Calculated properties

r²SCAN gives tetragonal MgMnCu₄Zn₂ (space group P4/mmm) an average volume per atom of 13 Å³ per atom.
GGA-PBEsol predicts that rhombohedral NiO (space group R3̄m) (-0.75% [11̄00] uniaxial strain) has an average volume per atom of 9 Å³ per atom. As measured, unstrained NiO (Fm-3m) has a volume of 9.12 Å³/atom (diffraction).